DFT results

Crystal; Space group; Case; Functional; Remark; Result; expt.
CaIn2SbP; P6_3mc; -; LAK; -; calculated E_g 0.33 eV; -
AlB2-type ZrB2; P6/mmm; -3.6% biaxial strain in the (0001) plane; DFT (PBE); -; "length of lattice vector a 3.054 Å; unit cell dimension c 3.609 Å; crystallographic density D_x 6.427 g/cm^3; mean nearest-neighbour (NN) spacing 2.017 Å; shortest B nearest-neighbour distance 1.763 Å; maximum first-shell bond length around boron 1.763 Å"; "unstrained ZrB2 (AlB2 type, P6/mmm): density = 6.09 g/cm³ (X-ray density); unstrained ZrB2 (P6/mmm): a = 3.169, c = 3.53 Å"
GeSiO4; P-421m; +2% biaxial strain in the (001) plane; PBE+D3(BJ); -; calculated direct band gap 2.844 eV; -
Ba2FeSnO6; Pmmm; -; PET-OMat-S (machine-learned potential); "doubtful; without LO-TO splitting"; highest Γ-point phonon frequency 621 cm^-1; -
In2Al5; I4/mmm; -; DFT (PBEsol); -; mean atomic volume 19.0 Å3/atom; -
Ga2AlAs3; I-4m2; -; HSE06@PBE; -; calculated E_g 1.64 eV; -
Cr2Cl3I3; Amm2; -; rev-vdW-DF2; doubtful; electron band mass 1.21 m_0; -
TaVS5; I4mm; at 3 GPa; DFT (PBE); -; ΔV/V_0 -5.607 %; -
Co3PtSi4; R3; -; DFT (PBE); doubtful: it includes the strain energy of another functional's geometry; formation energy from the elements -0.47 eV/atom; -
Cs2Mg2SbBi; P4mm; -; PET-OMat-S (machine-learned potential); -; lowest Γ-point phonon frequency excluding acoustic modes (imaginary reported as negative) 48.99 cm^-1; -
SiSH2; P4/mmm; -; DFT (PBE); -; "D(E) averaged from about 0.2 eV below to about 0.2 eV above E_F 0.225 states/eV per atom; avg. Fermi velocity v_F 4.138 10⁵ m/s"; -
Hf2SSe3; P-3m1; P-3m1 order with 12% unlike pairs; MACE-MPA-0+D3(BJ) (machine-learned potential); -; relative energy vs. the P-3m1 ordering with 25% heteroatomic pairs -4.070 meV/atom; -